DFT results

compound, space group, case, observed, method, remark, total magnetic moment per atom [μB/atom]
ScFeGe, P-62m, -, -, PBE, -, 0.59
cubic perovskite lanthanum ferrite, -, -, "LaFeO3 (orthorhombic perovskite, Pnma): saturation moment per atom = 0.0088 μB (single crystal, in a saturating field, weak ferromagnetic moment of canted antiferromagnet, bulk)", LDA, -, 0.59
Mn3Ni3Sn2, Pm, "+2.4% uniaxial deformation along [100], cell otherwise fixed", "unstrained Ni1.5Mn1.5Sn (alloy, Fm-3m): saturation moment per atom = 1 μB (3 K, SQUID M(H) extrapolated from 7 T to zero field)", PBE, -, 0.56
Ba2HgFeS4, P4/mmm, "under biaxial strain of +1% in the (110) plane, other dimensions fixed", -, PBE, -, 0.40
TiNbO4, P-4m2, external pressure of 7.5 GPa, -, PBE, -, 0.16
cubic perovskite SRO, -, -, "SrRuO3 (orthorhombic distorted perovskite (GdFeO3 type), Pnma): saturation moment per atom = 0.28 μB (high-field magnetization)", PBEsol, -, 0.28
Li7Fe4VO12, C2, -, -, r2SCAN, -, 0.00
NaSrMn2F7, Imma, -, -, PBE+U, -, 0.00
manganese(II) bromide, C2/m, sheared by +4.5% between the [010] and [001] axes, -, PBE, -, 0.00
Sc11IrCo3, Fm-3m, -, -, PBE, -, 0.00
LiFe6Ga4, R-3m, -, -, PW91, -, 1.04
MnCuGa2, P4/mmm, -, -, PBEsol, -, 0.59
TaMnFe, Amm2, -, -, r2SCAN, -, 1.06
MnBi2Te4, R-3m, "+4.5% uniaxial deformation along [11-20], cell otherwise fixed", -, PBE+D3(BJ), not the ground state, 0.71
CuFe5Se6, P-3m1, -2% uniaxial strain along [11-20], -, PBEsol, -, 0.58
SrFe9As3P2, P63/mmc, -, -, PBE, -, 0.00
cubic perovskite SrCoO3, Pm-3m, "+1% biaxial strain in the (001) plane, other dimensions held", "unstrained SrCoO3 (cubic perovskite, Pm-3m): saturation moment per atom = 0.5 μB", RPBE, -, 0.48
HfFe6Ge6-type GdMn6Ge6, -, -, -, PBE+U, -, 0.38
HfCrN, Cmmm, sheared by +1.12% between the [100] and [001] axes, -, PBE, -, 0.24
EuSnNP, P3m1, -, -, r2SCAN, -, 1.62
Cu2CrNb2O8, C2/c, -, -, r2SCAN, -, 0.31
W3Mo2CrN6, C2/m, +1.2% biaxial strain in the (001) plane, -, r2SCAN+rVV10, -, 0.21
Li2MnV3O8, R3m, -, -, PW91, -, 0.57
B2 NiMn, -, -, -, PBE, -, 2.21